Computed values

crystal & symmetry & system & method & volume [Å³ per atom] & expt. \\
\hline
Ta$_{3}$Hf$_{2}$MnSb$_{2}$ & Pm & - & PBE & 18.8 & - \\
AgTaO$_{3}$ & Cmcm & - & PBE & 17.8 & AgTaO3 (R3c): volume = 12.10 Å³/atom (diffraction) \\
Ir5Co3Al8 & Amm2 & - & SevenNet-0 (machine-learned potential) & 12.9 & - \\
SnGe$_{3}$ & P$\bar{4}$m2 & - & WC & 25.7 & - \\
WMoSb$_{2}$ & P$\bar{6}$m2 & +0.8% biaxial strain in the (10-10) plane & PET-MAD-S 1.6 (machine-learned potential) & 19.9 & - \\
BiNbO4 & P-4m2 & - & PBEsol & 12.3 & BiNbO4 (P-1): volume = 13.55 Å³/atom (diffraction) \\
CdHgSnS4 & I-4 & - & PET-OMat-S (machine-learned potential) & 26.9 & - \\
Sn$_{2}$CGe & R3m & +2.25% biaxial strain in the (0001) plane & MACE-MPA-0 (machine-learned potential) & 22.8 & - \\
RuNiSi$_{4}$ & R$\bar{3}$m & at 9 GPa & PBEsol & 13.2 & - \\
Sr4ReCrO8 & P4/mmm & - & PBE+U & 14.1 & - \\
CrFe$_{4}$ & C2/m & +2.4% uniaxial strain along [001] & MEAM (force field) & 11.9 & - \\
CdHgZn$_{2}$S$_{4}$ & P3m1 & - & PET-OMAD-S (machine-learned potential) & 22.0 & - \\
WMo$_{5}$ & P4/mmm & - & EAM (force field) & 15.7 & - \\
InAlGa₂S₆ & Cm, no. 8 & uniaxial strain ε = -0.75% along [010] & PBEsol & 19.9 & - \\
PtSn$_{4}$ & Ccce & -1% biaxial strain in the (001) plane & revPBE & 25.3 & unstrained PtSn4 (Ccce): volume = 23.39 Å³/atom (diffraction) \\
HfZr$_{2}$Mn$_{2}$Ge$_{6}$ & Pmmn & - & PBE & 17.0 & - \\
AgVAs$_{2}$O$_{7}$ & P$\bar{1}$ & - & PBE+U & 13.4 & - \\
TiNiGe & Pnma & at 9 GPa & LDA & 12.7 & - \\
CuZn$_{3}$Sn$_{2}$ & Pmm2 & +1% biaxial strain in the (100) plane & PBEsol & 18.9 & - \\
Ge$_{7}$C & P3m1 & - & PBEsol & 20.1 & - \\
PtNiSi & F-43m & - & PBEsol & 14.3 & - \\
NbVN$_{2}$ & Pmm2 & +2.25% biaxial strain in the (001) plane & WC & 9.9 & - \\
Li2NiFeO4 & I-4m2 & - & PBE & 8.5 & - \\
H4CoO2BrCl & Cm & no spin & PBE & 12.8 & - \\
cubic RbNbO$_{3}$ & - & - & PBE & 13.5 & RbNbO3 (P-1): volume = 17.24 Å³/atom (diffraction) \\
HfVO$_{2}$S$_{2}$ & Cmmm & at 16 GPa & PET-OMat-S (machine-learned potential) & 14.1 & - \\
La$_{2}$ScInO$_{6}$ & P2$_{1}$/c & +2.4% biaxial strain in the (001) plane & PBEsol & 13.8 & - \\
Sn3GeO8 & P2 & - & PBEsol & 11.3 & - \\
SrCaZrTiO$_{6}$ & I$\bar{4}$ & -1% uniaxial strain along [100] & rigid-ion Morse (force field) & 12.6 & - \\
KYTi$_{2}$O$_{6}$ & Amm2 & - & SevenNet-l3i5 (machine-learned potential) & 12.2 & - \\
W$_{2}$Mn$_{3}$Si & P6$_{3}$/mmc & -2.4% uniaxial strain along [0001] & PBEsol & 12.2 & - \\
AgGaSeS & I2$_{1}$2$_{1}$2$_{1}$ & - & r2SCAN & 23.1 & - \\